DFT results

rock-salt IK by PBEsol -> mean atomic volume 43.1 Å³ per atom [observed: volume = 43.78 Å³/atom (diffraction)]
CoPd [Pmmn] by PET-OMat-S (machine-learned potential) -> mean atomic volume 13.3 Å³ per atom